Calculations on Al3CuEr3Ge2 (No. 189) with r²SCAN yield a lowest principal value of ρ_e-ph at room temperature from the r2SCAN functional of 31.46 μΩ-cm.
With r²SCAN, we obtain for MoCoB (Pnma) a lowest principal value of ρ_e-ph at room temperature from the r2SCAN functional of 29.56 μΩ-cm.
With r²SCAN, we obtain for Pt8Ho2B (No. 38) a lowest principal value of ρ_e-ph at room temperature from the r2SCAN functional of 19.31 μΩ-cm.
Calculations on HgHf2N (No. 194) with r²SCAN yield a lowest principal value of ρ_e-ph at room temperature from the r2SCAN functional of 15.64 μΩ-cm.
With r²SCAN, we obtain for AlB (No. 166) a lowest principal value of ρ_e-ph at room temperature from the r2SCAN functional of 3.68 μΩ-cm, a ratio of the largest to the smallest principal resistivity calculated with r2SCAN of 1.59, a Ziman resistivity ρ_e-ph at T = 77 K (r²SCAN) of 0.27 μΩ-cm, a r2SCAN phonon-limited TCR at room temperature of 0.458 % per K, a r2SCAN Drude scattering time τ at room temperature of 12.0 fs and a r2SCAN plasma frequency of 9.86 eV.
With r²SCAN, we obtain for Cu3SrAs2 (No. 12) a lowest principal value of ρ_e-ph at room temperature from the r2SCAN functional of 25.38 μΩ-cm.
Calculations on Mo2Ta2C3 (No. 12) with r²SCAN yield a lowest principal value of ρ_e-ph at room temperature from the r2SCAN functional of 42.06 μΩ-cm.
Calculations on Mo2W5Ta5 (No. 123) with r²SCAN yield a lowest principal value of ρ_e-ph at room temperature from the r2SCAN functional of 4.27 μΩ-cm, a ratio of the largest to the smallest principal resistivity calculated with r2SCAN of 1.61, a Ziman resistivity ρ_e-ph at T = 77 K of 0.67 μΩ-cm, a r2SCAN phonon-limited TCR at room temperature of 0.368 % per K, a r2SCAN Drude scattering time τ at room temperature of 21.8 fs and a r2SCAN plasma frequency of 6.79 eV.
With r²SCAN, we obtain for V2BC (No. 63) a lowest principal value of ρ_e-ph at room temperature from the r2SCAN functional of 24.75 μΩ-cm, a ratio of the largest to the smallest principal resistivity calculated with r2SCAN of 1.58, a Ziman resistivity ρ_e-ph at T = 77 K (r²SCAN) of 2.79 μΩ-cm, a r2SCAN phonon-limited TCR at room temperature of 0.431 % per K, a r2SCAN Drude scattering time τ at room temperature of 8.5 fs and a r2SCAN plasma frequency of 4.24 eV.
Calculations on Ni5SbTe2 (I4/mmm) with r²SCAN yield a lowest principal value of ρ_e-ph at room temperature from the r2SCAN functional of 20.17 μΩ-cm, a ratio of the largest to the smallest principal resistivity calculated with r2SCAN of 11.14, a Ziman resistivity ρ_e-ph at T = 77 K (r²SCAN) of 5.22 μΩ-cm, a r2SCAN phonon-limited TCR at room temperature of 0.354 % per K, a r2SCAN Drude scattering time τ at room temperature of 11.5 fs and a r2SCAN plasma frequency of 3.83 eV.
With r²SCAN, we obtain for ZrIr2Si (No. 63) a lowest principal value of ρ_e-ph at room temperature from the r2SCAN functional of 30.05 μΩ-cm.
With r²SCAN, we obtain for Ti5GeSi2 (Cmcm) a lowest principal value of ρ_e-ph at room temperature from the r2SCAN functional of 34.38 μΩ-cm, a ratio of the largest to the smallest principal resistivity calculated with r2SCAN of 2.12, a Ziman resistivity ρ_e-ph at T = 77 K (r²SCAN) of 5.73 μΩ-cm, a phonon-limited (1/ρ)(dρ/dT) at room temperature of 0.388 % per K, a r2SCAN Drude scattering time τ at room temperature of 15.4 fs and a r2SCAN plasma frequency of 2.49 eV.
Calculations on zirconium dialuminide (No. 65) with r²SCAN yield a lowest principal value of ρ_e-ph at room temperature from the r2SCAN functional of 11.92 μΩ-cm.
With r²SCAN, we obtain for GaCa2Si3 (No. 44) a lowest principal value of ρ_e-ph at room temperature from the r2SCAN functional of 23.30 μΩ-cm, a ratio of the largest to the smallest principal resistivity calculated with r2SCAN of 2.02, a Ziman resistivity ρ_e-ph at T = 77 K (r²SCAN) of 5.37 μΩ-cm, a r2SCAN phonon-limited TCR at room temperature of 0.368 % per K, a r2SCAN Drude scattering time τ at room temperature of 8.0 fs and a r2SCAN plasma frequency of 4.30 eV.
With r²SCAN, we obtain for AlB2-type magnesium diboride a lowest principal value of ρ_e-ph at room temperature from the r2SCAN functional of 6.28 μΩ-cm, a ratio of the largest to the smallest principal resistivity calculated with r2SCAN of 1.04, a Ziman resistivity ρ_e-ph at T = 77 K (r²SCAN) of 0.08 μΩ-cm, a r2SCAN phonon-limited TCR at room temperature of 0.644 % per K, a r2SCAN Drude scattering time τ at room temperature of 15.1 fs and a r2SCAN plasma frequency of 7.10 eV. Measurements on MgB2 (P6/mmm) find a plasma energy of 6.3 eV (roughly, along c, from the spectral weight below 1.7 eV, at room temperature, by ellipsometry and reflectivity, on a single crystal).
With r²SCAN, we obtain for GaCu3 (No. 194) a lowest principal value of ρ_e-ph at room temperature from the r2SCAN functional of 4.00 μΩ-cm.